Simulation summary

According to HSE, barium neodymium indium oxide (BaNd$_2$In$_2$O$_7$) (P4$_2$/mnm) (remark: 4f levels left out) has a calculated minimum direct band gap of 4.03 eV.

At the HSE level, sodium titanium fluoride (Na$_2$TiF$_6$) (P321) shows a calculated minimum direct band gap of 7.23 eV and a calculated E$_g$^SOC of 7.21 eV.

At the r²SCAN level, Li6CuB4O10 (P-1) shows a calculated minimum direct band gap of 2.35 eV.

According to HSE, rubidium magnesium zinc phosphide (RbMg$_2$Zn$_2$P$_3$) (R$\bar{3}$m) has a calculated minimum direct band gap of 0.91 eV and a calculated E$_g$^SOC of 0.89 eV.

According to HSE, Sr5CaO6 (C2/m) has a calculated minimum direct band gap of 4.95 eV and a calculated E$_g$^SOC of 4.82 eV.

At the r2SCAN+rVV10 level, Cd$_2$SiS$_4$ (I$\bar{4}$2m) shows a calculated minimum direct band gap of 3.08 eV.

At the HSE level, Cd2ZnSe3 (Imm2) shows a calculated minimum direct band gap of 1.71 eV and a calculated E$_g$^SOC of 1.61 eV. Measurements on Cd2ZnSe3 (alloy, P63mc) find a band gap of 1.99 eV (295 K, photoluminescence).

At the r2SCAN+rVV10 level, C$_{10}$H$_{16}$AgF$_6$N$_4$P (C2/c) shows a calculated minimum direct band gap of 2.66 eV.

According to HSE, cesium zinc vanadium chloride (CsZnVCl$_6$) (C2) has a calculated minimum direct band gap of 3.04 eV.

According to HSE, rock-salt EuS has a calculated minimum direct band gap of 0.59 eV.

At the HSE level, barium yttrium tungsten oxide (Ba$_3$Y$_2$WO$_9$) (P$\bar{3}$m1) shows a calculated minimum direct band gap of 3.95 eV, a calculated E$_g$^SOC of 3.82 eV and a calculated direct band gap with SOC of 3.89 eV.

At the HSE level, sodium bismuth chromium selenide (Na$_3$Bi$_2$CrSe$_6$) (C2/m) shows a calculated minimum direct band gap of 1.50 eV and a calculated E$_g$^SOC of 1.35 eV.